Sn<sub>4</sub>Au<sub>2</sub>NiCo [P2/m, no. 10] | PET-OMat-S (machine-learned potential) | volume: 20.0 Å³ per atom
Si<sub>2</sub>GeO<sub>6</sub> [C2, no. 5], +2.25% biaxial strain parallel to (001) | PBEsol | volume: 13.6 Å³ per atom
SnSiGe [Cm], +0.8% biaxial strain in the (100) plane | GFN1-xTB (tight binding) | volume: 26.0 Å³ per atom
GaInSc<sub>2</sub>Se<sub>6</sub> [P-3m1, no. 164] | PBE | volume: 26.7 Å³ per atom
monoclinic hafnium(IV) oxide, +1.2% biaxial strain parallel to (001) | PBEsol | volume: 11.4 Å³ per atom; vs measured: unstrained HfO2 (P21/c): volume 11.53 Å³/atom (diffraction)
GeScSbSe<sub>2</sub>Te<sub>2</sub> [I-4m2, no. 119] | r2SCAN | volume: 28.1 Å³ per atom
cadmium(II) telluride | PBE | volume: 36.4 Å³ per atom; vs measured: volume 34.01 Å³/atom (diffraction)
CdCaC<sub>2</sub>O<sub>6</sub> [R-3, no. 148], +1% biaxial strain parallel to (10-10) | PBEsol | volume: 12.0 Å³ per atom
In<sub>3</sub>PdNi<sub>2</sub> [Cmmm, no. 65] | rSCAN | volume: 18.2 Å³ per atom
NbTaP<sub>2</sub> [Pmm2, no. 25], +1% strain applied along the [100] axis | LDA | volume: 15.5 Å³ per atom
Cu<sub>2</sub>ScLiO<sub>4</sub> [P4/mmm, no. 123] | PBE | volume: 10.5 Å³ per atom
CuPt-ordered Ga<sub>2</sub>PAs [R3m, no. 160] | r2SCAN+D3(BJ) | volume: 21.4 Å³ per atom
CuCoFe<sub>2</sub> [I4/mmm, no. 139] | PBEsol | volume: 11.0 Å³ per atom
AgW [Pm-3m, no. 221], P = 2 GPa | LDA | volume: 15.6 Å³ per atom
Ti2Se3Te [P3m1] | PBE+D3(BJ) | volume: 22.2 Å³ per atom
Al<sub>2</sub>GaIn<sub>2</sub>P<sub>5</sub> [R3m, no. 160], -0.5% biaxial strain parallel to (10-10) | PBEsol | volume: 22.1 Å³ per atom
Ga<sub>6</sub>AsN<sub>5</sub> [P31m, no. 157], -0.8% biaxial strain parallel to (0001) | SevenNet-0 (machine-learned potential) | volume: 13.3 Å³ per atom
Ti4AlN3 [P63/mmc], +2% biaxial strain in the (0001) plane | PET-OMAD-S+D3(BJ) (machine-learned potential) | volume: 11.0 Å³ per atom; vs measured: unstrained Ti4AlN3 (P63/mmc): volume 11.33 Å³/atom (diffraction)
Zn<sub>3</sub>MgO<sub>4</sub> [Cm, no. 8], P = 5 GPa | rigid-ion Morse (force field) | volume: 11.3 Å³ per atom
PbSnSSe [Pm, no. 6] | rev-vdW-DF2 | volume: 26.8 Å³ per atom
rock-salt ZrN [Fm-3m], +1.5% uniaxial strain along [001] | MACE-MPA-0 (machine-learned potential) | volume: 12.3 Å³ per atom; vs measured: unstrained ZrN (Fm-3m): volume 11.99 Å³/atom (diffraction)
Ga2Al2P3As [Amm2] | PBEsol | volume: 20.9 Å³ per atom
TeMoO<sub>6</sub> [P4/mmm, no. 123], P = 2.5 GPa | MACE-MPA-0 (machine-learned potential) | volume: 13.9 Å³ per atom
Co<sub>2</sub>RuSi<sub>6</sub> [P-3m1, no. 164], P = 10 GPa | PBE | volume: 12.9 Å³ per atom
FePI [Pmn2<sub>1</sub>, no. 31], -2% strain applied along the [010] axis | MACE-MPA-0 (machine-learned potential) (remark: doubtful: it relaxed to a cell whose proportions differ from the given one's by over 8%) | volume: 19.4 Å³ per atom
magnesium tin nitride [R3m, no. 160] | LDA | volume: 13.7 Å³ per atom
1T-TiSe2 [P-3m1], +1% biaxial strain in the (0001) plane | r2SCAN+D3(BJ) | volume: 22.0 Å³ per atom; vs measured: unstrained TiSe2 (P-3m1): volume 21.60 Å³/atom (diffraction)
V<sub>2</sub>Ti<sub>3</sub>CN<sub>4</sub> [R-3m, no. 166], -1.2% strain applied along the [11-20] axis | MACE-MPA-0 (machine-learned potential) | volume: 9.3 Å³ per atom
ZnHgPb<sub>6</sub>Se<sub>8</sub> [P2/m, no. 10] | PBE | volume: 29.5 Å³ per atom
TiZrS<sub>4</sub> [P4/nbm, no. 125], P4/nbm before relaxation | PBE | volume: 19.8 Å³ per atom
Ti<sub>2</sub>ZrHfGe<sub>2</sub>Si<sub>6</sub> [C2, no. 5] | PET-OMat-S (machine-learned potential) | volume: 15.9 Å³ per atom
ReW<sub>3</sub>S<sub>4</sub>Se<sub>4</sub> [P3m1, no. 156], P = 4 GPa | PBE+D3(BJ) | volume: 17.4 Å³ per atom